MgInBr3 (No. 148) by r²SCAN+rVV10 → volume 31.5 Å³ per atom; vs experiment: MgInBr3 (Pnma): volume = 28.69 Å³/atom (diffraction)
LiPtSe (F-43m) by r²SCAN+rVV10 → volume 17.0 Å³ per atom
LaGaAs2 (No. 36) by DFT (r2SCAN) → volume 26.9 Å³ per atom
Li3Pd2CuH9 (No. 166) by DFT (r2SCAN) → volume 9.0 Å³ per atom